## Na2ZnSiS4 (space group Pc)
r2SCAN+rVV10 results
energy of formation: -1.11 eV per atom

## VO (space group C2/m), transition: Néel
r2SCAN linear response results
Curie-Weiss temperature by linear response: -1749 K
magnon bandwidth by linear response: 370 meV
magnon speed by linear response: 106.8 km/s

## Ca2AuP2 (space group P4/mbm)
r²SCAN results
density: 5.45 g/cm³
energy above competing phases: 200 meV/atom
cohesive energy: 3.79 eV/atom
states at Fermi level: 0.40 per eV per atom

## WSe3Br6 (space group P-1)
r2SCAN+rVV10 results
volume: 29.9 Å³ per atom

## MnFe2O4 (space group Imma), transition: Curie
r2SCAN+U fit to orders results
mean-field Curie temperature by the fit to orders: 1086 K

## CsCrF4 (space group P-62m)
r2SCAN+U results
gain of a non-collinear order over the lowest collinear one: 0.6 meV per magnetic atom
gain of a non-collinear order with the crystal held: 0.0 meV per magnetic atom
gain of a non-coplanar order over the lowest flat or collinear one: 0.0 meV per magnetic atom
gain of the lowest order found, collinear or not, over the try's own: 0.9 meV per magnetic atom
angle between the nearest spins that lie on no one line: 120 °
net moment per magnetic atom with spins free to turn: 0.00 μB

## CrWF6 (space group Fm-3m)
r²SCAN results
volume: 15.3 Å³ per atom

## K2NiBr2Cl2 (space group I4/mmm)
r2SCAN linear response results
magnon bandwidth by linear response: 153 meV
Curie-Weiss temperature by linear response: -509 K
magnon speed by linear response: 78.3 km/s

## RbBS3 (space group P2_1/c)
r²SCAN results
energy given off on taking up O2: 6.42 eV per molecule
mass that the first step takes up as O2: 3.8 %

## LaAl4 (space group I4/mmm)
r²SCAN results
net moment: 0.00 μB per atom

## ScCrF5 (space group P2_1/m)
r2SCAN+U+rVV10 results
remark: the magnetic order is undecided
largest atomic moment: 3.05 μB
magnetisation: 0.00 T
lead of parallel spins over the best other order: 0.0 meV per magnetic atom

## YPt2Pb (space group P6_3/mmc), compare: mixture
PBEsol against the same mixture results
energy in PBEsol above the mixture of its competing phases: 59 meV per atom

## CsAuTeS2 (space group C2/c)
r2SCAN+rVV10 results
net moment: 0.00 μB per atom

## LuAlB2O6 (space group C2/c)
DD-RSH-CAM with spin-orbit coupling results
calculated band gap: 9.93 eV

## TlI (space group P6_3/mmc)
r2SCAN+rVV10 results
calculated least direct gap: 3.12 eV
expt.: TlI (Cmcm): band gap = 2.79 eV

## PbVO3 (space group P4/nmm)
r²SCAN results
calculated band gap: 1.10 eV

## Ta2Ni9Zn (space group R-3m)
r²SCAN results
net moment: 0.00 μB per atom

## LiMnS2 (space group Pnnm)
r2SCAN+rVV10 results
density: 3.28 g/cm³
energy above competing phases: -19 meV/atom
cohesive energy: 3.99 eV/atom

## Rb2ZnPdF6 (space group I4/m)
r²SCAN results
density: 4.81 g/cm³
energy above competing phases: 43 meV/atom
cohesive energy: 3.67 eV/atom

## Lu3CuSiS7 (space group R3)
r2SCANh results
calculated least direct gap: 2.66 eV
density: 5.19 g/cm³
energy above competing phases: 96 meV/atom

## Li13Pd3 (space group P4/mmm)
r²SCAN results
volume: 16.0 Å³ per atom

## Tc2Be3B (space group P63/mmc)
r²SCAN results
bulk modulus: 256 GPa

## Fe2SiO4F2 (space group C2)
GGA-PBE results
energy of formation: -1.93 eV per atom

## LaOF (space group P4_2/mmc)
r²SCAN results
volume: 15.8 Å³ per atom
expt.: LaOF (R-3m): volume = 15.96 Å³/atom (diffraction)